Computed values

Task: estimate the DFT-r2SCAN result for Nb8Pb (space group I4/mmm, #139).
Answer: volume 18.8 Å³/atom

Task: estimate the DFT-r2SCAN result for PtAgCuAl (space group Pmmm).
Answer: lattice constant a 3.592 Å, lattice constant b 3.868 Å, lattice constant c 4.148 Å, density 11.34 g/cm³, mean distance to the nearest neighbour 2.639 Å and shortest distance from Al to its first shell of neighbours 2.639 Å

Q: What does DFT (LDA) give for MnGaGe (space group P4/nmm, #129) (ferromagnetic configuration) (remark: doubtful: the result may owe much to the strain of another method's geometry)?
A: The net magnetic moment is 0.72 μB/atom.
Experiment gives MnGaGe (P4/nmm) a saturation moment per atom of 0.5533 μB (4.2 K, saturation magnetization).

Q: What does DFT (LDA) give for Cu3Au-type Ni3In (ferromagnetic configuration) (remark: doubtful: it includes the strain energy of another functional's geometry)?
A: The formation energy is -0.08 eV/atom.
As measured, Ni3In (P63/mmc) has a formation enthalpy of -47.1 kJ/mol (at 298 K).

Q: What does AM05 give for TiPtPb (space group F-43m, #216) (in the unit cell of HfPtPb)?
A: The Poisson's ratio (Hill average) is 0.328, the longitudinal speed of sound in a polycrystal is 3.591 km/s, the transverse speed of sound in a polycrystal is 1.818 km/s and the elastic Debye temperature is 216.8 K.

Q: What does PBEsol+SOC give for MgPtNiIn (space group F-43m) (-1% uniaxial strain along [111])?
A: The density of states within about 0.2 eV of the Fermi level is 0.514 states/eV per atom and the mean Fermi velocity is 6.495 10⁵ m/s.

Task: estimate the WC result for AgPtAu6 (space group I4/mmm, #139).
Answer: density of states within about 0.2 eV of the Fermi level 0.304 states/eV per atom

Q: What does DFT-r2SCAN give for ZrFeRhTl (space group F-43m)?
A: The computed band gap is 0.00 eV.